Formula	Space group	Case	Method	Remark	Result	experimental value
GaAl2N3	I-4m2	-	r²SCAN	-	lattice parameter a 3.124 Å; length of lattice vector c 13.21 Å; calculated density 4.269 g cm⁻³; mean nearest-neighbour distance 1.900 Å; smallest first-neighbour distance of gallium 1.948 Å; longest Ga–neighbour distance in the first coordination sphere 1.948 Å	-
CdInGaSe2Te2	C2	2 GPa	r²SCAN	-	lattice parameter a 8.419 Å; unit-cell edge length b 11.27 Å; length of lattice vector c 6.041 Å; calculated density 5.665 g cm⁻³; mean nearest-neighbour distance 2.530 Å; smallest first-neighbour distance of gallium 2.421 Å	-
ZrSnS2Se2	Imm2	-	r²SCAN	-	lattice parameter a 7.524 Å; unit-cell edge length b 7.537 Å; length of lattice vector c 10.84 Å; calculated density 4.669 g cm⁻³; mean nearest-neighbour distance 2.604 Å	-
Sr6ZrO8	Fm-3m	-	r²SCAN	-	lattice parameter a 10.14 Å; calculated density 4.738 g cm⁻³; mean nearest-neighbour distance 2.352 Å; smallest first-neighbour distance of strontium 2.536 Å; longest Sr–neighbour distance in the first coordination sphere 2.567 Å	-
CdAlGaSe3Te	P1	-1.5% biaxial strain in the (100) plane	r²SCAN	-	lattice parameter a 5.959 Å; unit-cell edge length b 5.890 Å; length of lattice vector c 6.746 Å; calculated density 4.972 g cm⁻³; mean nearest-neighbour distance 2.468 Å; smallest first-neighbour distance of gallium 2.416 Å	-
Ag2HgBr2I2	P1	(010) in-plane biaxial strain of +1.5%	r²SCAN	-	lattice parameter a 6.147 Å; unit-cell edge length b 6.230 Å; length of lattice vector c 7.768 Å; calculated density 5.554 g cm⁻³; mean nearest-neighbour distance 2.727 Å; smallest first-neighbour distance of silver 2.698 Å	-
cesium hexachloroniobate(V)	R-3	8 GPa	r²SCAN	-	lattice parameter a 8.770 Å; length of lattice vector c 8.213 Å; calculated density 3.994 g cm⁻³; mean nearest-neighbour distance 2.459 Å	-
AlB2PAs2	Imm2	+2% uniaxial strain along [010]	GGA-PBEsol	-	lattice parameter a 3.505 Å; unit-cell edge length b 10.74 Å; length of lattice vector c 5.052 Å; calculated density 4.006 g cm⁻³; mean nearest-neighbour distance 2.083 Å; smallest first-neighbour distance of aluminum 2.311 Å	-
AgCNS	Cm	-	HSE06	-	lattice parameter a 7.519 Å; unit-cell edge length b 4.341 Å; length of lattice vector c 6.313 Å; calculated density 2.913 g cm⁻³; mean nearest-neighbour distance 1.550 Å; mean S NN distance 1.660 Å	AgCNS (C2/c): density 4 g/cm³
NiCuSn4	P4/mmm	-	r²SCAN	-	lattice parameter a 4.458 Å; length of lattice vector c 6.368 Å; calculated density 7.834 g cm⁻³; mean nearest-neighbour distance 2.724 Å; average distance d_avg from Cu to the 8 nearest atoms 2.762 Å	-
CsRbLiSb	P21/m	-	r²SCAN	-	lattice parameter a 6.826 Å; unit-cell edge length b 6.572 Å; length of lattice vector c 7.643 Å; calculated density 3.478 g cm⁻³; mean nearest-neighbour distance 3.242 Å; conventional unit cell angle β 104.9 °	-
germanium(IV) sulfide	Fdd2	-	r²SCAN	doubtful: two programs disagree under PBEsol	lattice parameter a 11.20 Å; length of lattice vector c 7.919 Å	a = 11.66, b = 22.34, c = 6.86 Å (diffraction, on the paper's own axes)